DFT results

Formula	Space group	System	Functional	Remark	Result	experiment
Li2InAlSe4	I-4	-	DFT (PBEsol)	-	average ε$_{∞}$ 5.607; long-wavelength index of refraction (isotropic average) 2.368; optical birefringence (extraordinary minus ordinary) 0.072	-
InPSSe$_{3}$	P1	-	r2SCAN+D4	-	average ε$_{∞}$ 6.008; long-wavelength index of refraction (isotropic average) 2.451	-
KRbPdH$_{2}$	Cmcm	-	r2SCAN+D3(BJ)	-	average ε$_{∞}$ 4.796; long-wavelength index of refraction (isotropic average) 2.190	-
HfGe$_{2}$Si$_{3}$N$_{8}$	R$\bar{3}$m	-	DFT (PBEsol)	doubtful	average ε$_{∞}$ 6.904; average κ$_{L}$ at room temperature 12.80 W/m-K; phonon thermal conductivity κ$_{ph}$ in the plane normal to c at room temperature 12.10 W/m-K; long-wavelength index of refraction (isotropic average) 2.628	-
SnHg2TeSSe	P21	at p = 1 GPa	DFT (PBEsol)	doubtful	average ε$_{∞}$ 16.84; long-wavelength index of refraction (isotropic average) 4.103	-
LiKSO4	I-4	-	DFT-LDA	-	average ε$_{∞}$ 2.114; long-wavelength index of refraction (isotropic average) 1.454; optical birefringence (extraordinary minus ordinary) -0.005	LiKSO4 (II, P63): size of the birefringence 0.0006 (at 546.1 nm); LiKSO4 (P63): refractive index 1.4759 (single crystal, at 486 nm, in the basal plane)
Sn$_{3}$GeO$_{8}$	P$\bar{4}$m2	at 5 GPa	DFT-LDA	-	average ε$_{∞}$ 3.892; long-wavelength index of refraction (isotropic average) 1.973; optical birefringence (extraordinary minus ordinary) 0.014	-
KRb3Ag2Sb2	Pm	-	r2SCAN meta-GGA	-	average ε$_{∞}$ 6.149; long-wavelength index of refraction (isotropic average) 2.480	-
Na$_{3}$ScCl$_{6}$	R$\bar{3}$	-	DFT (PBEsol)	-	average ε$_{∞}$ 2.853; long-wavelength index of refraction (isotropic average) 1.689; optical birefringence (extraordinary minus ordinary) 0.048	-
Rb3KSeSO6	P3m1	-	r2SCAN meta-GGA	-	average ε$_{∞}$ 2.479; long-wavelength index of refraction (isotropic average) 1.575; optical birefringence (extraordinary minus ordinary) -0.038	-
K$_{2}$HfCl$_{2}$I$_{4}$	C2/m	+2.4% uniaxial strain along [001], other dimensions held	r2SCAN meta-GGA	-	average ε$_{∞}$ 3.415; long-wavelength index of refraction (isotropic average) 1.848	-
BaZrO$_{3}$	R$\bar{3}$	-	DFT (PBEsol)	-	average ε$_{∞}$ 4.284; long-wavelength index of refraction (isotropic average) 2.070; optical birefringence (extraordinary minus ordinary) -0.081	BaZrO3 (Pm-3m): electronic permittivity 4
AgAlSnTe$_{4}$	I$\bar{4}$	-	r2SCAN meta-GGA	doubtful	average ε$_{∞}$ 9.337; long-wavelength index of refraction (isotropic average) 3.056	-
ScBiSbInO$_{6}$	R3	at 2 GPa	HLE16	-	average ε$_{∞}$ 4.421; long-wavelength index of refraction (isotropic average) 2.103; optical birefringence (extraordinary minus ordinary) -0.109	-
Ba$_{3}$SrCl$_{8}$	Pm$\bar{3}$m	-	DFT (PBEsol)	-	average ε$_{∞}$ 3.042; average κ$_{L}$ at room temperature 2.016 W/m-K; orientation-averaged phonon thermal conductivity at room temperature for isotopically pure material 2.029 W/m-K; long-wavelength index of refraction (isotropic average) 1.744; optical birefringence (extraordinary minus ordinary) 0.000	-
Y$_{2}$NaAgS$_{4}$	Pm	-	r2SCAN meta-GGA	-	average ε$_{∞}$ 5.345; long-wavelength index of refraction (isotropic average) 2.312	-
YTl$_{2}$BiSe$_{3}$S	Pm	-	DFT (PBEsol)	doubtful	average ε$_{∞}$ 12.92; long-wavelength index of refraction (isotropic average) 3.595	-
Sr$_{6}$Al$_{4}$As$_{5}$P$_{3}$	P1	-	DFT (PBEsol)	doubtful	average ε$_{∞}$ 9.197; long-wavelength index of refraction (isotropic average) 3.033	-
Mg2HfO4	C2/m	-	r2SCAN meta-GGA	-	average ε$_{∞}$ 3.201; long-wavelength index of refraction (isotropic average) 1.789	-
CuAl$_{3}$P$_{2}$Se$_{2}$	P$\bar{4}$m2	+2% biaxial strain in the (001) plane, other dimensions held	DFT (PBEsol)	doubtful	average ε$_{∞}$ 8.422; long-wavelength index of refraction (isotropic average) 2.902	-
LaCO$_{3}$F	P$\bar{6}$2m	-	r2SCAN meta-GGA	-	average ε$_{∞}$ 3.105; long-wavelength index of refraction (isotropic average) 1.762; optical birefringence (extraordinary minus ordinary) 0.123	-
RbScGeBr5Cl	P1	-	DFT (PBEsol)	-	average ε$_{∞}$ 3.707; long-wavelength index of refraction (isotropic average) 1.925	-
Rb$_{2}$Mg$_{2}$AsSb	P4mm	-	DFT (PBEsol)	doubtful	average ε$_{∞}$ 7.513; long-wavelength index of refraction (isotropic average) 2.741	-
zinc-blende ZnSe	F-43m	+0.75% uniaxial strain along [110]	DFT (PBEsol)	doubtful	average ε$_{∞}$ 7.448; long-wavelength index of refraction (isotropic average) 2.729	unstrained ZnSe (F-43m): electronic permittivity 5.7, refractive index 2.66 (wavelength given as 500-600 nm)
wurtzite GaP	P6$_{3}$mc	+1% biaxial strain in the (11-20) plane	DFT (PBEsol)	doubtful	average ε$_{∞}$ 10.50; long-wavelength index of refraction (isotropic average) 3.240	unstrained GaP (F-43m): electronic permittivity 9.091, refractive index 3.45 (at 560 nm)
ScSeF	P63/mmc	-	DFT (PBEsol)	doubtful	average ε$_{∞}$ 10.32; average κ$_{L}$ at room temperature 2.669 W/m-K; phonon thermal conductivity κ$_{ph}$ in the plane normal to c at room temperature 2.550 W/m-K; phonon thermal conductivity along the c-axis at room temperature 2.905 W/m-K; orientation-averaged phonon thermal conductivity at room temperature for isotopically pure material 2.698 W/m-K; long-wavelength index of refraction (isotropic average) 3.213	-
ZnSc$_{2}$SnN$_{4}$	I$\bar{4}$	-	r2SCAN+D3(BJ)	-	average ε$_{∞}$ 6.185; long-wavelength index of refraction (isotropic average) 2.487; optical birefringence (extraordinary minus ordinary) 0.003	-
Be2Zn4S2TeSe3	C2	-	r2SCAN meta-GGA	-	average ε$_{∞}$ 6.149; long-wavelength index of refraction (isotropic average) 2.480	-
cubic KTaO$_{3}$	-	+1.2% shear strain between [001] and [110]	r2SCAN meta-GGA	-	average ε$_{∞}$ 4.910; long-wavelength index of refraction (isotropic average) 2.216	unstrained KTaO3 (Pm-3m): electronic permittivity 4.3 (single crystal, infrared reflectivity); unstrained KTaO3 (cubic perovskite, Pm-3m): refractive index 2.24 (at 633 nm, 298 K)
As$_{2}$Te$_{5}$	Fdd2	-	r2SCAN meta-GGA	doubtful: it relaxed to a cell whose proportions differ from the given one's by over 8%	average ε$_{∞}$ 7.400; long-wavelength index of refraction (isotropic average) 2.720	-
AuGeTaO5	C2/c	on the lattice of AgGeTaO5	r2SCAN+D3(BJ)-ATM	-	average ε$_{∞}$ 4.857; long-wavelength index of refraction (isotropic average) 2.204	-
GeO$_{2}$	I$\bar{4}$2d	-	r2SCAN+D3(BJ)	-	average ε$_{∞}$ 2.654; long-wavelength index of refraction (isotropic average) 1.629; optical birefringence (extraordinary minus ordinary) 0.011	GeO2 (P42/mnm): electronic permittivity 4.1 (in the basal plane); GeO2 (hexagonal, P3121): size of the birefringence 0.04; GeO2 (quartz, P3121): refractive index 1.735